First-principles data

With HLE17, we obtain for YbVO4 (space group I41/amd) a CBM effective mass of 1.39 m_e.

With MACE-MPA-0 (machine-learned potential), we obtain for Zr2CrWTa4C8 (space group P-1) (biaxial ε∥ = +3%, (001) plane) an energy difference ΔE with respect to the unstrained lattice of 37.64 meV/atom and a mean in-plane normal stress in the tension-positive convention of 17.12 GPa.

As measured, As2Te3 (C2/m) has a volume of 28.47 Å³/atom (diffraction). With rev-vdW-DF2, we obtain for alpha-arsenic(III) telluride (space group C2/m) a volume per atom of 28.7 A^3/atom.

Calculations on Ni3Ag5 (space group Cmmm) (AFM, alternating (100) planes) with MS-PBEl (remark: doubtful) yield a net spin moment of 0.00 Bohr magnetons per atom.

With MACE-MPA-0 (machine-learned potential), we obtain for InGa4P5 (space group Cm) a volume per atom of 22.0 A^3/atom.

With PET-OMAD-S (machine-learned potential), we obtain for Rb2LiI3Br6 (space group C2/m) (remark: without LO-TO splitting) a highest phonon wavenumber at q = 0 (without LO–TO splitting) of 423 cm⁻¹.

With SevenNet-0 (machine-learned potential), we obtain for Nb6V5Ni (space group Immm) a formation enthalpy of 0.01 eV atom⁻¹.

With PBEsol+SOC, we obtain for WIrCo2 (space group Cmcm) (biaxial ε∥ = +1.6%, (010) plane) a calculated band gap of 0.00 eV.

Calculations on Ba2PdTe (space group R-3m) with LDA yield an elastic tensor component C13 of 31.79 GPa, an elastic tensor component C33 of 46.01 GPa, an elastic tensor component C44 of 27.60 GPa, a Poisson's ratio (Hill) of 0.313, a polycrystalline longitudinal sound velocity of 3.142 km/s and a transverse elastic wave velocity in the polycrystal of 1.639 km/s.

With r2SCAN, we obtain for Pb3Ge5Se2Te6 (space group Cm) (remark: doubtful) a hole effective mass (harmonic mean over directions) of 0.285 m_e.

With r2SCAN, we obtain for Ag5Sn (space group R32) a mass per unit volume of 9.980 g cm⁻³, a cell length a of 5.119 Å, a lattice constant c of 14.47 Å and a mean distance d_avg of the 12 nearest atoms from the Ag site of 2.955 Å.

Calculations on Sc5Ag4Al (space group P4/mmm) (biaxial ε∥ = -0.75%, (100) plane) with PET-OMat-S (machine-learned potential) yield a volume per atom of 20.1 A^3/atom.